{"formula": "selenium(I) bromide (SeBr)", "sg": "#41", "case": "under an applied pressure of 8 GPa", "xc": "HSE06@PBE", "calculated direct gap Eg,dir [eV]": 1.696}
{"formula": "In₇AlAs₈", "sg": "#25", "case": "ε_biax = +1.5% in the (001) plane", "xc": "MS2", "remark": "doubtful: the gap is so narrow that the bands may be crossed or inverted", "calculated direct gap Eg,dir [eV]": 0.111}
{"formula": "B20 iron monosilicide", "experimental value": "smallest direct gap 0.07 eV (cubic FeSi (B20), single crystal, 7 K, spectroscopic ellipsometry)", "xc": "PBE", "calculated direct gap Eg,dir [eV]": 0.169}
{"formula": "Na₆S₅O", "sg": "#157", "case": "ε_biax = -1.5% in the (0001) plane", "xc": "HSE06@PBE", "calculated direct gap Eg,dir [eV]": 2.504}
{"formula": "AlIn₃O₆", "sg": "#146", "xc": "PBEsol", "calculated direct gap Eg,dir [eV]": 1.826}
{"formula": "In₃AlGa₂P₆", "sg": "#157", "xc": "vdW-DF-cx", "calculated direct gap Eg,dir [eV]": 1.077}
{"formula": "cubic perovskite caesium lead fluoride", "case": "ε_biax = -1.5% in the (001) plane", "xc": "LDA (VWN)", "calculated direct gap Eg,dir [eV]": 2.366}
{"formula": "Pb₂GaSbO₆", "sg": "#123", "xc": "HSE06", "calculated direct gap Eg,dir [eV]": 1.855}
{"formula": "InSc₂BN₄", "sg": "#8", "case": "biaxially strained by +1.5% in the (010) plane, cell otherwise fixed", "xc": "PBEsol", "calculated direct gap Eg,dir [eV]": 0.826}
{"formula": "GaB₅N₃P₃", "sg": "#187", "xc": "HSE06@PBE", "calculated direct gap Eg,dir [eV]": 0.973}
{"formula": "MgRh₄O₈", "sg": "#160", "case": "lattice parameters set to MgCo₄O₈ values", "xc": "r2SCAN", "remark": "doubtful: the gap is so narrow that the bands may be crossed or inverted", "calculated direct gap Eg,dir [eV]": 0.262}
{"formula": "InSb₃S₆", "case": "2D sheet", "xc": "PBE+D3(BJ)", "calculated direct gap Eg,dir [eV]": 1.224}